Within PBEsol+DMFT at 600 K, paramagnetic, tetragonal Bi2Mn2MgSr2O2 [I4/mmm, No. 139] (double counting: following, kelvin: 600) is found to have a gap of the paramagnet by DMFT of 0.6 eV, a paramagnet's largest lasting local moment along one axis by DMFT of 4.7 μB and a largest instantaneous local moment along one axis by DMFT of 4.70 μB.

Within PBEsol+DMFT at 600 K, paramagnetic, orthorhombic VMnCsSe3 [Cmcm, No. 63] (double counting: following, kelvin: 600) is found to have a gap of the paramagnet by DMFT of 0.0 eV, a paramagnet's largest lasting local moment along one axis by DMFT of 4.4 μB and a largest instantaneous local moment along one axis by DMFT of 4.48 μB.

Within PBEsol+DMFT at 600 K, paramagnetic, SrCoF4 [I41/a] (double counting: following, kelvin: 600) is found to have a gap of the paramagnet by DMFT of 7.5 eV, a paramagnet's largest lasting local moment along one axis by DMFT of 2.9 μB and a largest instantaneous local moment along one axis by DMFT of 2.95 μB.

Within PBEsol+DMFT at 600 K, paramagnetic, orthorhombic CoK2Te2 [Ibam, No. 72] (double counting: following, kelvin: 600) is found to have a gap of the paramagnet by DMFT of 2.0 eV, a paramagnet's largest lasting local moment along one axis by DMFT of 2.8 μB and a largest instantaneous local moment along one axis by DMFT of 2.86 μB.

Within PBEsol+DMFT at 600 K, paramagnetic, monoclinic V2MnO6 (double counting: following, kelvin: 600) is found to have a gap of the paramagnet by DMFT of 1.8 eV, a paramagnet's largest lasting local moment along one axis by DMFT of 4.8 μB and a largest instantaneous local moment along one axis by DMFT of 4.78 μB. Experimentally, V2MnO6 (C2/m) has a band gap of 1.31 eV (powder, diffuse reflectance).

Within PBEsol+DMFT at 600 K, paramagnetic, monoclinic MnCa3O4 [P2/c, No. 13] (double counting: following, kelvin: 600) is found to have a gap of the paramagnet by DMFT of 4.8 eV, a paramagnet's largest lasting local moment along one axis by DMFT of 4.9 μB and a largest instantaneous local moment along one axis by DMFT of 4.88 μB.

Within PBEsol+DMFT at 600 K, paramagnetic, thortveitite-type Mn2P2O7 (double counting: following, kelvin: 600) is found to have a gap of the paramagnet by DMFT of 5.4 eV, a paramagnet's largest lasting local moment along one axis by DMFT of 4.9 μB and a largest instantaneous local moment along one axis by DMFT of 4.89 μB.

trigonal MnNiSe2 [P-3m1, No. 164] (double counting: following, kelvin: 600) was studied in PBEsol+DMFT at 600 K, paramagnetic, where its gap of the paramagnet by DMFT equals 0.0 eV, its paramagnet's largest lasting local moment along one axis by DMFT equals 4.5 μB and its largest instantaneous local moment along one axis by DMFT equals 4.58 μB.

Within PBEsol+DMFT at 600 K, paramagnetic, Ca2CrO4Cl [Pbcm] (double counting: following, kelvin: 600) is found to have a gap of the paramagnet by DMFT of 0.0 eV, a mass enhancement by DMFT of 2.5, an electronic heat capacity coefficient γ by DMFT, per formula unit of 86.1 mJ/(mol K²), a paramagnet's largest lasting local moment along one axis by DMFT of 1.0 μB and a largest instantaneous local moment along one axis by DMFT of 1.81 μB.

monoclinic MnRb3O3 [C2/m, No. 12] (double counting: following, kelvin: 600) was studied in PBEsol+DMFT at 600 K, paramagnetic, where its gap of the paramagnet by DMFT equals 0.9 eV, its paramagnet's largest lasting local moment along one axis by DMFT equals 3.8 μB and its largest instantaneous local moment along one axis by DMFT equals 3.92 μB.

AlCrV2O6 [R3] (double counting: following, kelvin: 600) was studied in PBEsol+DMFT at 600 K, paramagnetic, where its gap of the paramagnet by DMFT equals 0.8 eV, its paramagnet's largest lasting local moment along one axis by DMFT equals 2.9 μB and its largest instantaneous local moment along one axis by DMFT equals 3.05 μB.

Within PBEsol+DMFT at 600 K, paramagnetic, orthorhombic CrAsO4 [Cmcm, No. 63] (double counting: following, kelvin: 600) is found to have a gap of the paramagnet by DMFT of 2.6 eV, a paramagnet's largest lasting local moment along one axis by DMFT of 2.9 μB and a largest instantaneous local moment along one axis by DMFT of 3.07 μB.

orthorhombic V2MnO5 [Cmcm, No. 63] (double counting: following, kelvin: 600) was studied in PBEsol+DMFT at 600 K, paramagnetic, where its gap of the paramagnet by DMFT equals 0.7 eV, its paramagnet's largest lasting local moment along one axis by DMFT equals 4.8 μB and its largest instantaneous local moment along one axis by DMFT equals 4.78 μB.

SrRu2O6 [P-31m] (double counting: following, kelvin: 600) was studied in PBEsol+DMFT at 600 K, paramagnetic, where its gap of the paramagnet by DMFT equals 0.0 eV, its paramagnet's largest lasting local moment along one axis by DMFT equals 1.5 μB and its largest instantaneous local moment along one axis by DMFT equals 2.13 μB. Measurements on SrRu2O6 (P-31m) find a band gap of 0.4 eV (single crystal, 10 K, Ru L3 RIXS).

Within PBEsol+DMFT at 600 K, paramagnetic, trigonal TcMnI6 [P312, No. 149] (double counting: following, kelvin: 600) is found to have a gap of the paramagnet by DMFT of 1.5 eV, a paramagnet's largest lasting local moment along one axis by DMFT of 4.8 μB and a largest instantaneous local moment along one axis by DMFT of 4.81 μB.

Within PBEsol+DMFT at 600 K, paramagnetic, tetragonal MnLi2SiO4 [I-4, No. 82] (double counting: following, kelvin: 600) is found to have a gap of the paramagnet by DMFT of 5.0 eV, a paramagnet's largest lasting local moment along one axis by DMFT of 4.8 μB and a largest instantaneous local moment along one axis by DMFT of 4.84 μB.